Computed values

## IrMgAs₂ (R3m), on the lattice of MgIrP2
optB88-vdW results
density of states within about 0.2 eV of the Fermi level: 0.491 states/eV per atom
mean Fermi velocity: 5.585 10⁵ m/s

## AlAs (P6₃mc), on the lattice of AlP
MACE-MPA-0 (machine-learned potential) results
remark: without LO-TO splitting
highest zone-center phonon frequency: 377 cm-1
expt.: unstrained AlAs (zinc blende, F-43m): highest zone-centre phonon 363 cm⁻¹ (Raman)

## Hf₂N₂S (P-3m1)
HSE06@PBE results
computed band gap: 1.90 eV

## NbN (Fm-3m), at 12 GPa
r²SCAN results
volume: 10.4 Å³/atom
expt.: NbN (Fm-3m) at ambient pressure: volume 10.57 Å³/atom (diffraction)

## PbO, sheet
GGA-PBE results
computed band gap: 2.36 eV

## Hf2TaSe6 (P-3m1)
rev-vdW-DF2 results
volume: 23.7 Å³/atom

## anti-K2NiF4-type Bi₂Ca₄O, -3% uniaxial strain along [001]
MACE-MPA-0+D3(BJ) (machine-learned potential) results
energy relative to the unstrained cell: 4.910 meV/atom
uniaxial stress, positive in tension: -2.027 GPa

## AlGa₅P₆ (P3m1), -0.5% biaxial strain in the (0001) plane
GGA-PBE results
energy relative to the unstrained cell: 0.615 meV/atom
mean in-plane stress, positive in tension: -0.952 GPa

## SnCuO₂ (P4mm)
PBE+D3(BJ) results
formation energy: -0.79 eV/atom

## GeSnO₃ (Pm-3m)
GGA-PBEsol results
volume: 12.9 Å³/atom

## LaSiGeNbO8 (I-4m2)
DFT-LDA results
mean electron effective mass: 2.56 m_e

## NiCo₄Si₁₀ (R-3m), +4.5% shear strain between [1-100] and [0001]
DFT-LDA results
density of states within about 0.4 eV of the Fermi level: 0.301 states/eV per atom